Simulation summary

Measurements on SiC (2H, P63mc) find a band gap of 3.2 eV. DFT-r2SCAN gives 2H-silicon carbide (no spin) a calculated band-gap energy of 2.66 eV.

G0W0 with spin-orbit coupling gives ordered Ga0.125Al0.875N [#8] a calculated band-gap energy of 5.91 eV.

In experiments on CuInSe2 (I-42d), the band gap is 1.04 eV (298 K). HSE06+D3 predicts that chalcopyrite copper indium diselenide [#122] has a calculated band-gap energy of 0.93 eV.

As measured, InSe (P63/mmc) has a band gap of 1.34 eV (as the energy of the lowest free exciton, at 17 K, by optical absorption, on a single crystal). GW (G0W0@r2SCAN) predicts that beta-indium monoselenide [#194] (start: r²SCAN) has a calculated band-gap energy of 1.45 eV.

an optimally tuned hybrid with spin-orbit coupling predicts that KSn3As3 [#62] has a calculated band-gap energy of 0.86 eV.

G0W0 with spin-orbit coupling predicts that Zn3BeO4 [I-42m] has a calculated band-gap energy of 3.99 eV.

DFT-r2SCAN predicts that Ca2FeN2 [#12] has a calculated band-gap energy of 0.64 eV.

When Sr3MgSi2O8 (monoclinic P21/a, P21/c) is measured, the band gap is 5.96 eV (powder, diffuse reflectance spectroscopy). DFT-HSE06 gives Sr3MgSi2O8 (tristrontium magnesium disilicate) [#15] a calculated band-gap energy of 6.58 eV.

DFT-HSE06 predicts that Be2Pb2SbP3 [C2] has a calculated band-gap energy of 0.00 eV.

DFT-HSE06 predicts that SbO(PO4) [#15] has a calculated band-gap energy of 4.90 eV.

DFT-HSE06 predicts that SrHf(AsO4)2 [C2/m] has a calculated band-gap energy of 5.87 eV.

r2SCAN+D4 gives Bi7ZrGe8Te20 [#156] a calculated band-gap energy of 0.00 eV.